Simulation summary

Formula & Symmetry & Case & Theory & Remark & Result & observed \\
\hline
CaCl2-type calcium bromide & Pnnm & [010] axis strained uniaxially by -0.5% & HSE06@PBE & - & calculated energy gap 5.98 eV & - \\
vanadium(III) chloride & - & two-dimensional (2D) nanosheet & DFT-r2SCAN & - & electron affinity χ 5.96 eV & - \\
trigonal barium antimonate & P-31m & - & SevenNet-0 (machine-learned potential) & - & volume 16.4 A^3/atom & volume 15.59 Å³/atom (294 K, diffraction) \\
Ga3InSb4 & R3m & - & DFT (LDA) & - & ΔE$_{f}$ -0.10 eV atom⁻¹ & - \\
tetragonal ordered Hf$_{0.25}$Ti$_{0.25}$Zr$_{0.5}$O$_{2}$ & I-42m & biaxially strained by +2.25% in the (001) plane & DFT-r2SCAN & - & wavenumber of the lowest-lying optical phonon at the Brillouin zone centre (negative if imaginary) 86.88 cm⁻¹; direction-averaged optical dielectric constant 5.195; long-wavelength refractive index n$_{∞}$ averaged over polarisation directions 2.279; n$_{e}$ − n$_{o}$ -0.175 & - \\
rhombohedral K$_{2}$LiOs$_{2}$O$_{6}$ & R-3 & uniaxial ε_[0001] = -2.4%, ε$_{⊥}$ = 0 & SevenNet-l3i5 (machine-learned potential) & - & E$_{strain}$ 3.068 meV atom⁻¹; σ (uniaxial, tension positive) -2.954 GPa & - \\
orthorhombic AgNiPdSn & Amm2 & - & r²SCAN+rVV10 & - & DOS near E$_{F}$ (about ±0.2 eV) 0.436 states/eV per atom & - \\
hexagonal ordered MnS$_{0.5}$Te$_{0.5}$ & P-6m2 & under +3.6% shear between [11-20] and [0001] & PBE+D2 & doubtful & DOS near E$_{F}$ (about ±0.2 eV) 0.128 states/eV per atom & - \\
orthorhombic bismuth tantalate & Cmc2$_{1}$ & - & DFT-PBE & - & calculated energy gap 2.50 eV & BiTaO4 (phase not stated): band gap 2.7 eV \\
tetragonal CaZnMnO$_{4}$ & I4mm & - & SevenNet-l3i5 (machine-learned potential) & - & frequency of the highest optical mode at Γ in the computed cell 764.0 cm⁻¹ & - \\
rock-salt potassium chloride & Fm-3m & - & DFT-r2SCAN & - & volume 31.0 A^3/atom & volume 31.08 Å³/atom (298 K, diffraction) \\
tetragonal ordered Hf$_{0.5}$Zr$_{0.5}$O$_{2}$ & P-4m2 & under +1.2% shear between [001] and [110] & DFT-PBEsol & - & wavenumber of the lowest-lying optical phonon at the Brillouin zone centre (negative if imaginary) 98.67 cm⁻¹; direction-averaged optical dielectric constant 5.364 & - \\
rhombohedral ordered Mg$_{0.5}$Zn$_{0.5}$SnO$_{3}$ & R3 & biaxially strained by -2.4% in the (0001) plane & DFT-PBE & - & calculated energy gap 2.23 eV & - \\
tetragonal Fe$_{6}$CoPtNi$_{2}$ & P4mm & - & WC & - & total magnetic moment per atom 1.88 μB/atom & - \\
LiAg2Ga & Fm-3m & on the lattice of LiAg2Al & DFT-PBEsol & - & average nearest-neighbour interatomic distance 2.701 Å; average distance from the Ga site to its 8 nearest neighbors 2.701 Å & - \\
tetragonal YGa$_{2}$AlN$_{4}$ & I-4m2 & - & DFT-PBEsol & - & calculated minimum direct band gap 0.604 eV & - \\